Computed values

With PET-OMat-S (machine-learned potential), we obtain for InCuSb in No. 107 (remark: doubtful: it includes the strain energy of another functional's geometry) a formation energy of 0.2 eV per atom. With DFT-PBE, we obtain for ordered Si$_{0.5}$Ge$_{0.25}$Sn$_{0.25}$ in No. 6 ((010) in-plane biaxial strain of +4.5%) a lattice constant a of 7.453 Å, a lattice constant b of 4.037 Å, a lattice constant c of 7.489 Å, a density of 3.864 g/cm³, a mean distance to the nearest neighbour of 2.508 Å and a shortest distance from Si to its first shell of neighbours of 2.442 Å. With DFT (LDA), we obtain for NiGe in No. 221 a volume of 12 Å³ per atom. In the lab, NiGe (Pnma) shows a volume of 13.40 Å³/atom (diffraction). With DFT-PBEsol, we obtain for Pt3Cd3Sn2 in Pm (+1% uniaxial strain along [001]) a longest distance from Sn to its first shell of neighbours of 2.940 Å and a mean transverse strain of -0.316 %. With SevenNet-0 (machine-learned potential), we obtain for ordered Hf$_{0.5}$Zr$_{0.5}$N in No. 129 ((001) in-plane biaxial strain of -2%) a volume of 12 Å³ per atom. Calculations on ordered Mg$_{0.5}$Zn$_{0.5}$O in No. 156 with AM05 yield an elastic constant C33 of 142.7 GPa, an elastic constant C44 of 44.78 GPa, a Poisson's ratio (Hill average) of 0.353, a longitudinal speed of sound in a polycrystal of 6.623 km/s, a transverse speed of sound in a polycrystal of 3.160 km/s and an elastic Debye temperature of 461.7 K. Calculations on InScYN$_3$ in No. 156 with DFT-PBE yield a bulk modulus of 170 GPa. With PET-OMat-S+D3(BJ) (machine-learned potential), we obtain for BiSn$_2$ScO$_6$ in No. 44 (-4.5% equibiaxial strain in (001), other strain components zero) an energy relative to the unstrained cell of 51.10 meV/atom and a mean in-plane stress, positive in tension of -13.62 GPa. Calculations on In$_3$PAs$_2$ in No. 119 ((001) in-plane biaxial strain of -1.5%) with GFN1-xTB (tight binding) yield a volume of 27 Å³ per atom. Calculations on B1 InN ((001) in-plane biaxial strain of +1.5%) with DFT-PBEsol (remark: doubtful) yield a density of states within about 0.2 eV of the Fermi level of 0.029 states/eV per atom. With DFT (LDA), we obtain for YGa2N3 in P3m1 a volume of 13 Å³ per atom. With DFT-PBE, we obtain for ScSi$_2$TaO$_8$ in No. 119 (+2% [001] uniaxial strain) a mean electron effective mass of 1.71 electron masses. Calculations on C15 Co$_2$Hf in No. 227 (ferromagnetic) with DFT-r2SCAN yield a density of states within about 0.2 eV of the Fermi level of 0.475 states/eV per atom, a spin polarisation near the Fermi level of 0.62 % and a largest spin moment on one atom of 1.278 μB. With PET-MAD-S 1.6 (machine-learned potential), we obtain for Sn$_4$Ag$_3$ in No. 38 a formation energy of 0.1 eV per atom. Calculations on Ti2PdRuSi4 in Pm (at 3 GPa) with DFT-PBEsol yield a volume of 14 Å³ per atom. With DFT-PBE, we obtain for 4H-Ge ((0001) in-plane biaxial strain of +2.4%) (remark: without LO-TO splitting) a highest zone-center phonon frequency of 263 cm⁻¹. Experiment gives unstrained Ge (Fd-3m) a highest zone-centre phonon of 301 cm⁻¹ (Raman spectroscopy). Calculations on ordered Ge$_{0.125}$Si$_{0.875}$ in No. 115 with DFT-PBEsol yield a bulk modulus of 88 GPa. Calculations on Lu2Fe2CoSi5 in Ibam with DFT-PBE yield a largest spin moment on one atom of 0.000 μB. With DFT-PBE, we obtain for NbSrO$_3$ in No. 62 (sheared by +3.6% between the [010] and [100] axes) a density of states within about 0.4 eV of the Fermi level of 0.271 states/eV per atom, an energy relative to the unstrained cell of 3.584 meV/atom and a shear stress of 2.394 GPa. Calculations on rock-salt NbC in Fm-3m with DFT-PBEsol yield a lattice constant a of 4.448 Å, a density of 7.918 g/cm³, a mean distance to the nearest neighbour of 2.224 Å and a shortest distance from Nb to another atom of 2.224 Å. In the lab, it shows a = 4.449 Å (cubic close-packed) and a density of 7.85 g/cm³ (face-centred cubic, theoretical density). Calculations on VSnGe$_2$ in No. 115 (in the SnSiGe$_2$ lattice) with DFT-HSE06 yield a largest spin moment on one atom of 1.444 μB. With DFT-PBE, we obtain for MgCd2Zn2S5 in R3m (at 4 GPa) a lowest optical phonon at the zone centre (negative if imaginary) of 31.20 cm⁻¹, a mean electronic relative permittivity of 5.555 and a long-wavelength refractive index (mean over directions) of 2.357. Calculations on NaCu2 in Fd-3m (on the lattice of NaAg2) with DFT-PBEsol yield a Poisson's ratio (Hill average) of 0.056, a longitudinal speed of sound in a polycrystal of 2.656 km/s, a transverse speed of sound in a polycrystal of 1.821 km/s and an elastic Debye temperature of 217.0 K. Calculations on a freestanding sheet of GeSb$_2$Se$_4$ with DFT-HSE06 (remark: doubtful) yield an ionization potential of 5.0 eV.